Computed values

BaMnO2S (space group P4/mmm) was studied in DFT (PBEsol), where its crystal density equals 5.678 g/cm³, its average nearest-neighbor distance equals 2.252 Å, its lattice constant a equals 4.082 Å, its length of lattice vector c equals 4.498 Å and its average nearest-neighbor distance at the 4-coordinate Mn site equals 2.041 Å.
InGa5P6 (space group P3m1) was studied in PET-OMAD-S (machine-learned potential), where its elastic stiffness constant C44 equals 33.84 GPa.
Within DFT (PBEsol), LiPtGa2 (space group Fm-3m) is found to have an elastic stiffness constant C44 of 71.48 GPa and a ν_VRH of 0.356.
ordered PbS0.5Se0.5 (space group P4/nmm) (+0.75% biaxial strain parallel to (001)) was studied in r2SCAN meta-GGA, where its lattice constant a equals 4.331 Å, its length of lattice vector c equals 12.16 Å, its crystal density equals 7.654 g/cm³, its average nearest-neighbor distance equals 2.994 Å, its minimum distance from S to its nearest neighbors equals 2.955 Å and its longest S bond length in the first coordination shell equals 3.062 Å.
Within DFT (PBEsol), Ce3ZrO8 (space group C2/m) (-0.75% biaxial strain parallel to (100)) is found to have a longest O bond length in the first coordination shell of 2.753 Å and a strain perpendicular to the (100) plane of 0.873 %.
Within revPBE+D3, Cu2O (red copper oxide) (space group Pn-3m) (+2.4% biaxial strain parallel to (111)) is found to have a cell volume per atom of 13.2 Å³ per atom. As measured, unstrained Cu2O (Pn-3m) has a volume of 12.96 Å³/atom (diffraction).
Within r2SCAN meta-GGA, K2TaBiO6 (space group Pm) (cell parameters taken from K2TaNbO6) is found to have a mean density of states in a window of roughly ±0.2 eV centred on EF of 0.062 states/eV per atom.
In3ScO6 (space group R3) was studied in optB86b-vdW, where its me* equals 0.26 mₑ.
Within optB88-vdW, SrPbS3 (space group R3m) is found to have a mean density of states in a window of roughly ±0.2 eV centred on EF of 0.269 states/eV per atom.
MgCuO2 (space group P4mm) was studied in rev-vdW-DF2, where its cell volume per atom equals 13.1 Å³ per atom.
Within LDA+SOC, TiRu (space group Pm-3m) (cell parameters taken from HfRu) is found to have a calculated Eg of 0.00 eV. When unstrained TiRu (B2, Pm-3m) is measured, the band gap is 0 eV (a metal, no gap).
A sheet of SnGeS2 (-1.5% uniaxial strain in its plane, at right angles to a shortest lattice vector) was studied in DFT (PBE), where its E_vac − E_VBM equals 4.78 eV.
Within PET-OMAD-S (machine-learned potential), Hf3ZrTa2N6 (space group C2) (+1.2% uniaxial strain along [001]) is found to have a cell volume per atom of 11.1 Å³ per atom.
Within DFT (PBE), Hf3Ti4N7 (space group R-3m) is found to have a mean density of states in a window of roughly ±0.4 eV centred on EF of 0.384 states/eV per atom.
BaSc2SnO6 (space group P4/mmm) was studied in DFT (PBEsol), where its cell volume per atom equals 13.5 Å³ per atom.
Ta2MoOs (space group Fm-3m) was studied in SevenNet-l3i5 (machine-learned potential) (remark: without LO-TO splitting), where its top zone-centre optical mode equals 146 1/cm.
PbSrHf2O6 (space group I-42m) was studied in MACE-MPA-0 (machine-learned potential) (remark: without LO-TO splitting), where its top zone-centre optical mode equals 766 1/cm.
PbSnSeTe (space group R3m) was studied in SevenNet-l3i5 (machine-learned potential), where its cell volume per atom equals 31.3 Å³ per atom.
ordered Ga0.25Al0.75Sb (space group Pmm2) (at 4 GPa) was studied in DFT-LDA, where its cell volume per atom equals 21.8 Å³ per atom.
MoSSe (space group P-6m2) (+3% uniaxial deformation along [11-20], cell otherwise fixed) was studied in DFT-LDA, where its harmonic average of the effective mass of holes over crystal directions equals 0.752 mₑ.
YScGa4N6 (space group Cm) (-1.6% biaxial strain parallel to (100)) was studied in B3LYP, where its calculated Eg equals 4.38 eV.
Sb2Te3 (diantimony tritelluride) (space group R-3m) ((0001) plane strained biaxially by +3%, remaining dimensions unchanged) was studied in DFT-LDA, where its elastic strain energy equals 17.74 meV atom⁻¹ and its average in-plane stress (tensile positive) equals 2.816 GPa.
Within DFT-LDA, ordered Cd0.5Hg0.5Br2 (space group C2/m) is found to have a ΔHf of -1.08 eV atom⁻¹.
Fe3CoNi (space group Fmm2) was studied in DFT (PBEsol), where its lattice constant a equals 2.840 Å, its b-axis lattice constant equals 3.928 Å, its length of lattice vector c equals 19.55 Å, its crystal density equals 8.686 g/cm³, its average nearest-neighbor distance equals 2.411 Å and its minimum distance from Co to its nearest neighbors equals 2.410 Å.
ordered AlP0.75Sb0.25 (space group Amm2) was studied in PBE+SOC, where its calculated Eg equals 0.35 eV.
B27-titanium monoboride was studied in DFT (PBEsol), where its cell volume per atom equals 10.4 Å³ per atom. Measurements on it find a volume of 10.67 Å³/atom (diffraction).
Within DFT (PBEsol), MnZnO2 (space group P-6m2) (remark: not the ground state) is found to have a ΔHf of -1.30 eV atom⁻¹.
W3MoSe8 (space group Pmm2) (+1.5% uniaxial strain along [010]) was studied in optB88-vdW, where its calculated Eg equals 0.88 eV.
Within DFT (PBE), ordered CdSe0.25Te0.75 (space group P3m1) is found to have a cell volume per atom of 34.6 Å³ per atom.
Within DFT (PBE), Pb3SnTi2O9 (space group P4/mmm) is found to have a ΔHf of -1.95 eV atom⁻¹.
Within PET-MAD-S 1.6 (machine-learned potential), Li2VNbO6 (space group R3) is found to have an elastic stiffness constant C44 of 35.51 GPa.
Within DFT (PBEsol), EuTiO3 (europium(II) titanate) (space group Pm-3m) (-1.2% biaxial strain parallel to (110)) is found to have a net magnetization of 1.36 μB/atom. Experimentally, unstrained EuTiO3 (perovskite, slightly tetragonal at low temperature, I4/mcm) has a saturation moment per atom of 1.346 μB (powder, SQUID magnetometry).